GGA-PBEsol run on GaSc5ZrTe2 in Amm2 finished: volume per atom = 21.7 Å³ per atom
PET-MAD-S 1.6+D3(BJ) (machine-learned potential) run on Bi3SbTe6 in Pm finished: volume per atom = 34.5 Å³ per atom
GGA-PBEsol run on ditantalum pentoxide (Ta2O5) in Cmmm finished: volume per atom = 13.8 Å³ per atom; vs experiment: Ta2O5 (Pmmm): volume 12.73 Å³/atom (diffraction)
GGA-PBE run on Gd4O4SeS in P2/m finished: volume per atom = 17.8 Å³ per atom
PET-OMat-S (machine-learned potential) run on In4La3Ca in I4mm finished: volume per atom = 30.4 Å³ per atom
GGA-PBE run on inverse perovskite PbBa3O (remark: doubtful) finished: volume per atom = 33.5 Å³ per atom; vs experiment: volume 32.54 Å³/atom (diffraction)
PET-OMat-S (machine-learned potential) run on Pb3Sn2Si3 in P3m1 finished: volume per atom = 32.0 Å³ per atom
GGA-PBEsol run on PtVSi in F-43m finished: volume per atom = 15.9 Å³ per atom
GGA-PBEsol run on CdPbSSe in R3m finished: volume per atom = 27.7 Å³ per atom
PET-OMat-S (machine-learned potential) run on Si5C3Sn2 in Cm finished: volume per atom = 16.3 Å³ per atom
GGA-PBEsol run on ordered CdZr0.5Ti0.5O3 in R3 finished: volume per atom = 12.5 Å³ per atom
PET-MAD-S 1.6 (machine-learned potential) run on LiC in Immm finished: volume per atom = 11.8 Å³ per atom; vs experiment: volume 11.99 Å³/atom (diffraction)
GGA-PBE run on Al4PAs2Sb in P-42m finished: volume per atom = 24.4 Å³ per atom
GGA-PBEsol run on In2CuLiTe4 in I-4 finished: volume per atom = 30.8 Å³ per atom
r²SCAN run on SnHfSrBaO6 in P2/m finished: volume per atom = 13.9 Å³ per atom
GGA-PBEsol run on zincblende Si0.5Ge0.5 finished: volume per atom = 21.3 Å³ per atom
MACE-MPA-0 (machine-learned potential) run on GaMnNi2 in I4/mmm finished: volume per atom = 12.2 Å³ per atom
PBE+D3(BJ) run on BiSbS3 in C2/m finished: volume per atom = 24.6 Å³ per atom
PET-OMat-S (machine-learned potential) run on In3AsSb2 in Imm2 finished: volume per atom = 34.1 Å³ per atom
GGA-PBE run on InGaBi2 in P42/nmc finished: volume per atom = 29.1 Å³ per atom
PET-OMAD-S (machine-learned potential) run on ZnCaC2O6 in R-3 finished: volume per atom = 10.7 Å³ per atom
GFN1-xTB (tight binding) run on ordered Sn0.375Si0.625 in P-43m finished: volume per atom = 25.6 Å³ per atom
GGA-PBE run on Ga2NP in P3m1 finished: volume per atom = 16.1 Å³ per atom
LAK run on ordered Al0.5In0.5BO3 in R-3 finished: volume per atom = 9.3 Å³ per atom